According to rev-vdW-DF2, B2CO (space group P3m1) (remark: without LO-TO splitting) has a highest-frequency Γ mode without LO–TO splitting of 1340 cm^-1.
At the SevenNet-0 (machine-learned potential) level, AgAuSn8 (space group C222) (remark: doubtful: it relaxed to a cell whose proportions differ from the given one's by over 8%) shows a volume per atom of 26.7 Å^3/atom.
According to PET-OMAD-S+D3(BJ) (machine-learned potential), vacancy-ordered double perovskite Cs2SnCl6 (space group Fm-3m) (+2% biaxial strain in the (001) plane, other dimensions held) has an E(ε) − E(0) of 2.378 meV atom⁻¹ and a mean in-plane stress (negative in compression) of 0.629 GPa.
According to HSE06@PBE, Cs4BaBr6 (space group R-3c) (+1.2% uniaxial strain along [11-20]) has a calculated lowest direct bandgap of 5.361 eV.
At the r2SCAN level, CuZn2GaSe4 (space group R3m) ((0001)-plane biaxial strain: +2%) shows a volume per atom of 23.3 Å^3/atom.
According to PBE+U, NaBaSnBiO6 (space group F-43m) (remark: doubtful) has an average DOS within approximately ±0.2 eV of the Fermi level of 0.131 states/eV per atom.
According to HSE06@PBE, In2BSbAs2 (space group Imm2) ((001)-plane biaxial strain: -1.5%) (remark: doubtful: the k-points may have missed a band edge, or a crossing of bands) has a calculated band-gap energy of 0.79 eV.
At the PET-MAD-S 1.6 (machine-learned potential) level, C (space group Fd-3m) (at 12 GPa) shows a volume per atom of 5.5 Å^3/atom. In the lab, C (Fd-3m) at ambient pressure shows a volume of 5.67 Å³/atom (diffraction).
According to rVV10, Rb2CaH4 (space group I4/mmm) (remark: without LO-TO splitting) has a highest-frequency Γ mode without LO–TO splitting of 1190 cm^-1.
According to WC, Ru (space group Fm-3m) has an electronic density of states at the Fermi level N(EF) of 1.107 states/eV per atom and an average Fermi velocity of 6.633 10⁵ m/s.
According to PBEsol, InTe (indium(II) telluride) (space group I4/mcm) (remark: without LO-TO splitting) has a highest-frequency Γ mode without LO–TO splitting of 181 cm^-1.
According to HSE06@PBE, a free-standing 2D crystal of Sn2SeTe (remark: doubtful: the k-points may have missed a band edge, or a crossing of bands) has a valence band maximum below the vacuum level of 4.41 eV.
At the PBEsol level, Li3Ag3Sn2 (space group Pmm2) shows a longest center-to-vertex distance in the Li coordination polyhedron of 2.996 Å.
According to PBE, ZrCoH3 (zirconium cobalt trihydride) (space group Cmcm) ((001)-plane biaxial strain: +1.5%) has a longest center-to-vertex distance in the Zr coordination polyhedron of 2.218 Å and a lattice strain Δd/d0 of the (001) planes of -1.363 %.
At the LDA level, B4N3P (space group P3m1) (remark: doubtful: it includes the strain energy of another functional's geometry) shows a formation energy per atom of -0.92 eV atom⁻¹.
At the PET-OMAD-S (machine-learned potential) level, GeSiO4 (space group P63) (uniaxial [0001] strain of +1.5%) shows a volume per atom of 16.7 Å^3/atom.
At the HSE06@PBE level, Pb2CaCl6 (space group I4/mmm) shows a calculated lowest direct bandgap of 3.825 eV.
According to GFN1-xTB (tight binding), GeSi5 (space group P2/m) (at 2 GPa) has an average electron effective mass of 0.38 m0.
At the r2SCAN level, Ag2CuSn (space group Pmm2) shows a volume per atom of 17.3 Å^3/atom.
At the PBEsol level, RuNbO4 (space group Cmmm) (remark: without LO-TO splitting) shows a highest-frequency Γ mode without LO–TO splitting of 688 cm^-1.
According to revTPSS, CaF2-type nickel disilicide has an average DOS within approximately ±0.2 eV of the Fermi level of 0.307 states/eV per atom and an average Fermi velocity of 6.397 10⁵ m/s.
According to PBEsol, TiGeSi (space group F222) (uniaxial [100] strain of -3%) has a longest center-to-vertex distance in the Si coordination polyhedron of 2.805 Å and an average Poisson strain of 0.545 %.
According to PET-OMat-S (machine-learned potential), forsterite (Mg2SiO4) (space group Pnma) (-4.5% uniaxial strain along [100], other dimensions held) has an E(ε) − E(0) of 13.52 meV atom⁻¹ and a stress along the uniaxial loading direction (positive for tension) of -9.360 GPa.
At the HSE06 level, NaAlTe2 (space group I4/mcm) shows a calculated lowest direct bandgap of 1.992 eV.